Sc₆SbSe₄ [Cmcm]; r2SCAN+rVV10; density ρ 5.04 g/cm³; E_hull (compound itself excluded from the hull) 44 meV/atom; cohesive energy 5.10 eV/atom; Fermi-level density of states 0.69 per eV per atom
CoNiSi4 [P4/mmm], (100) surface, no spin; r²SCAN; surface energy σ 1.75 J m⁻²
CaRhIn [Pnma]; r2SCAN with the coupling to phonons; γ (r2SCAN, with SOC correction if any) 4.88 mJ/(mol K²)
Fe₄CoSn [P4/mmm]; r²SCAN; total magnetic moment per atom 0.00 μB per atom
Zr5O2 [C2/c]; r²SCAN; average interband ε_2 from 800 to 2500 nm 35.1; mean absorption cross section per unit volume of a small sphere in water at wavelengths from 700 to 1350 nm 5.0 μm² per μm³; mean absorption cross section per unit volume of a small sphere in water at wavelengths from 400 to 700 nm 13.8 μm² per μm³
ordered Hg₀.₅Zn₀.₅S [R3m]; HSE06+D3; E_f -0.57 eV/atom
hexagonal gallium(III) sulfide; r2SCANh (remark: without LO-TO splitting); ω_max(Γ) 413 cm-1; vs experimental value: Ga2S3 (Cc): highest zone-centre phonon = 411 cm⁻¹ (powder, infrared spectroscopy)
TiNb₄In (100) surface [Cmmm]; r²SCAN; surface energy σ 2.11 J m⁻²
Zr₄CuO₂ [Cmcm]; r²SCAN; total magnetic moment per atom 0.00 μB per atom
ordered Mg₀.₇₅Hg₀.₂₅Te [R3m]; r2SCAN+rVV10; mean atomic volume 33.9 Å3/atom
MgScAlO4 [P2/m], temperature: 300; r²SCAN; lattice thermal conductivity along the c axis at 300 K (BTE, r2SCAN) 11.40 W/m·K; vs experimental value: MgScAlO4 (R-3m): thermal conductivity = 4.2 W/(m K) (295 K, laser flash)
Al₂BiAs [I4̄2d]; derived from AMSET without the carriers' screening of phonons (r2SCAN's bands fitted to HSE06's, with spin-orbit coupling), and from the phonons' Boltzmann equation (r2SCAN+rVV10); figure of merit zT at 600 K and optimal hole doping, with κ_l scaled from its 300 K value 0.173